How well do first-principles methods describe MgH4C4O6 (C2/c)?

Volume: calculated: DFT (r2SCAN) 9.48 Å³/atom | experiment: 9.47 Å³/atom (293 K, diffraction)